tetragonal CsAuI3 perovskite (space group I4/mmm) by B3LYP => calculated lowest direct bandgap 2.01 eV; vs experiment: band gap 1.31 eV (mixed-valence double perovskite, direct)
zincblende InP by r2SCANh => elastic stiffness constant C$_{33}$ 102 GPa, elastic stiffness constant C$_{44}$ 47.9 GPa, elastic stiffness constant C$_{66}$ 47.9 GPa; vs experiment: C44 46 GPa
rhombohedral Ba$_{3}$V$_{2}$O$_{8}$ (space group R-3m) by vdW-DF2 (remark: without LO-TO splitting) => highest optical phonon frequency at Γ 815 cm⁻¹
orthorhombic Mg$_{2}$Cu (space group Fddd) by HSEsol => lattice constant a 5.237 Å, b-axis lattice constant 8.983 Å, c-axis lattice parameter 18.146 Å; vs experiment: a = 5.284, b = 9.07, c = 18.25 Å (diffraction, on the paper's own axes)